Formula; Space group; System; Functional; Remark; V/N [Å³ per atom]; experimental value
Cs₂LiAlCl₆; Fm3̄m; under an applied pressure of 1 GPa; SevenNet-l3i5+D3(BJ) (machine-learned potential); -; 24.4; -
B8 barium oxide; -; uniaxial strain ε = -2.4% along [11̄00]; PBEsol+D3(BJ)+SOC; -; 19.1; -
Ag3SbS2Se2; C2; -; optPBE-vdW; -; 26.1; -
ZnTl₂; I4/mcm; -; vdW-DF-cx; -; 24.2; -
Th3P4-type zirconium(IV) nitride; -; under biaxial strain of +1% in the (110) plane; HSE06; -; 11.1; unstrained Zr3N4 (I-43d): volume 10.94 Å³/atom (diffraction)
MgZrRuRh; F4̄3m; -; PET-OMat-S (machine-learned potential); -; 16.3; -
CdNi₂AuN; P4/mmm; -; r2SCAN; -; 13.2; -
CaZnBr₂; R3̄m; -; MS-PBEl; doubtful: it relaxed to a cell whose proportions differ from the given one's by over 8%; 50.6; -
Mg₆Se₄TeS; Cm; -; PBEsol; -; 26.6; -
Ba₃SrAu₂O₄I₂; Cm; -; PBEsol; -; 26.8; -
TiAl₇; P2/m; -; r2SCAN; -; 16.0; -
Sb₂ZrO₅; Cmc2₁; -; r2SCAN; -; 15.3; -
ScSbO₃; R3m; -; HSE06; -; 14.9; -
NbGa; Cmcm; -; LDA; -; 15.8; -
D1a WNi₄; -; -; HSE06; -; 11.3; volume 11.67 Å³/atom (diffraction)
V3Cr; P4/mmm; -; WC; -; 12.5; -
InGaBAlP4; Pm; -; r2SCAN; -; 19.3; -
ZnIn3AsSe4; P1; -; HISS; -; 27.7; -
monoclinic lanthanum niobate; -; under biaxial strain of +1% in the (010) plane; PBEsol; -; 13.7; unstrained LaNbO4 (C2/c): volume 13.95 Å³/atom (diffraction)
Ba₂LaAu; P4/mmm; -; r²SCAN+SOC; -; 40.8; -
BaAuCuGe2; I-4m2; -; PET-OMat-S (machine-learned potential); -; 22.1; -
WRuAl₂; P4/mmm; -; vdW-DF-cx; -; 14.6; -
Mg₂LaTaO₆; R3̄; -; SevenNet-l3i5+D3(BJ) (machine-learned potential); -; 12.9; -
RbLiPtF6; P312; -; r2SCAN; -; 16.5; -
rock-salt cadmium oxide; -; under biaxial strain of -1.5% in the (110) plane; PBEsol; -; 12.7; unstrained CdO (Fm-3m): volume 12.94 Å³/atom (diffraction)
NaLiAu₂F₈; C2/m; -; PBE0; -; 14.8; -
BaHfAs₂; R3̄m; -; revTPSS; -; 26.1; -
pyrite-type platinum pernitride; -; under biaxial strain of +2.4% in the (001) plane; r2SCAN; -; 9.7; -
RbNaLi₂S₂; P4mm; -; r²SCAN+D3(BJ); -; 21.3; -
Zr₂TaRu₆Al₃; Cmmm; -; PET-OMAD-S (machine-learned potential); -; 14.8; -
germanium monosulfide (GeS); P3m1; -; rev-vdW-DF2; -; 23.3; GeS (Pnma): volume 20.48 Å³/atom (diffraction)
Mg₂CdZnS₄; P4̄m2; -; PBEsol; -; 22.2; -